Computed values

At the DFT-HSE06 level, Pu$_2$Au$_2$In in P4/mbm, tetragonal (remark: not the ground state) shows a net magnetization of 2.17 μ_B/atom.
At the DFT-HSE06 level, HfWO$_5$ in Cm, monoclinic shows a calculated minimum direct band gap of 2.155 eV.
According to DFT-r2SCAN, ScBi$_2$AlGaN$_5$ in Cm, monoclinic has a mean distance d$_{avg}$ of the 4 nearest atoms from the Bi site of 2.411 angstrom.
At the rigid-ion Morse (force field) level, SiGe5O12 in Cm (at 6 GPa) shows a mean atomic volume of 12.9 A^3/atom.
According to DFT-r2SCAN, NbSn in I4/mmm (+0.8% uniaxial strain along [001]) has a D(E) averaged from about 0.2 eV below to about 0.2 eV above E$_F$ of 0.675 states/eV per atom, a mean Fermi speed of 3.629 10⁵ m/s, an energy difference ΔE with respect to the unstrained lattice of 0.687 meV/atom and an applied uniaxial stress (σ > 0 for tension) of 1.345 GPa.
At the DFT-PBEsol level, Cu$_2$ZnGeTe$_4$ in Ama2, orthorhombic shows an energy difference ΔE with respect to the I$\bar{4}$2m ordered configuration of 1.591 meV/atom.
According to DFT-r2SCAN, CuVF$_6$ in R$\bar{3}$, rhombohedral (remark: doubtful) has a harmonic average of the effective mass of holes over crystal directions of 1.222 m_e.
At the MACE-MPA-0 (machine-learned potential) level, Ba2SnBi2 in Immm shows a mean atomic volume of 38.4 A^3/atom.
According to DFT-PBEsol, Ba$_2$PdCu$_3$Ga$_4$ in P$\bar{4}$m2, tetragonal has a mean atomic volume of 20.0 A^3/atom.
At the DFT-r2SCAN level, BaV$_2$PbO$_6$ in P4/mmm, tetragonal shows a net magnetization of 0.20 μ_B/atom.
Measurements on unstrained C20H16Br2 (P-1) find a volume of 10.60 Å³/atom (133 K, diffraction). At the r²SCAN+rVV10 level, C$_{20}$H$_{16}$Br$_2$ in P$\bar{1}$, triclinic (-1.5% biaxial strain in the (001) plane) shows a mean atomic volume of 9.9 A^3/atom.
According to DFT-r2SCAN, ZrRhAl$_5$ in P4/mmm, tetragonal (-2.4% biaxial strain in the (100) plane) has a D(E) averaged from about 0.2 eV below to about 0.2 eV above E$_F$ of 0.294 states/eV per atom and a ⟨σ$_∥$⟩ (tension positive) of -7.713 GPa.
According to HSE12s, HfTi$_2$Zn$_2$Al$_2$ in Cm, monoclinic (Cm order with 50% unlike pairs) (remark: doubtful: it includes the strain energy of another functional's geometry) has an energy difference ΔE with respect to the Cmmm ordered configuration of -2.093 meV/atom.
At the PBE0 level, PbBi$_2$S$_4$ in Cmcm, orthorhombic shows a strong-absorption edge at α = 10 × 10⁴ cm⁻¹ of 2.650 eV, a reflectance at 589 nm of 35.03 %, a real refractive index (589 nm) of 3.900, a real refractive index (193 nm) of 1.235 and an absorption index k at 193 nm of 2.286.
According to rev-vdW-DF2, WFe$_4$ in I4/m, tetragonal (remark: doubtful) has a D(E) averaged from about 0.2 eV below to about 0.2 eV above E$_F$ of 1.507 states/eV per atom.
As measured, SrRuO3 (Pnma) at ambient pressure has a volume of 12.08 Å³/atom (diffraction). According to DFT-HSE06, SRO (SrRuO$_3$) in P6$_3$mc, hexagonal (at 15 GPa) has a mean atomic volume of 11.7 A^3/atom.